| formula | space group | functional | volume [Å³/atom] | lab value |
|---|---|---|---|---|
| K2YNpO6 | Fm-3m | r2SCAN | 15.5 | - |
| normal spinel magnesium indium oxide | - | r2SCAN | 12.8 | - |
| trigonal ScCoNi | P3m1 | r2SCAN | 13.6 | - |
| orthorhombic VS (vanadium monosulfide) | Pmmn | r²SCAN+rVV10 | 15.7 | VS (P63/mmc): volume 14.21 Å³/atom (diffraction) |
| rhombohedral Hg2AlTaO6 | R-3 | r²SCAN+rVV10 | 11.2 | - |
| cubic FrPaO3 | Pm-3m | r²SCAN+rVV10 | 17.6 | - |
| cubic ThP (thorium monophosphide) | Fm-3m | r²SCAN+rVV10 | 25.1 | volume 24.69 Å³/atom (diffraction) |
| tetragonal YPd4Al8 | I4/mmm | r2SCAN | 16.0 | - |
| TiSnO4 | I41md | r2SCAN | 11.3 | - |
| triclinic TlBiO2(NO3)2 | P-1 | r²SCAN+rVV10 | 12.2 | - |
| Li2NiF4 | Cmmm | r2SCAN | 10.1 | - |
| hexagonal YCuTe2 | P63mc | r²SCAN+rVV10 | 27.8 | - |
| triclinic Ce4H(NH2)3N4 | P1 | PBEsol | 10.7 | - |
| rhombohedral Rb2Pd2Pt | R-3m | r2SCAN | 37.6 | - |
| monoclinic CsTlF2 | P21/m | r²SCAN+rVV10 | 23.5 | - |
| tetragonal ordered USb0.5As1.5 | P-4m2 | r2SCAN | 23.4 | - |
| Na2ZrS3 | C2/m | r²SCAN+rVV10 | 20.7 | - |
| triclinic TlSbF8 | P-1 | optB86b-vdW | 14.3 | - |
| CsCl-type thorium monotelluride | - | PBE | 28.6 | volume 28.02 Å³/atom (diffraction) |
| tetragonal KAlF4 (potassium aluminum tetrafluoride) | P4/mbm | r2SCAN | 13.0 | volume 13.05 Å³/atom (diffraction) |
| LaIr2SiAs | P4/nmm | r2SCAN | 18.1 | - |
| orthorhombic GeO (germanium(II) oxide) | Pca21 | vdW-DF3-opt2 | 16.3 | - |
| delafossite YbAgO2 | - | r2SCAN | 15.8 | volume 14.95 Å³/atom (diffraction) |
| rhombohedral NiGaSb | R-3m | r2SCAN | 19.5 | - |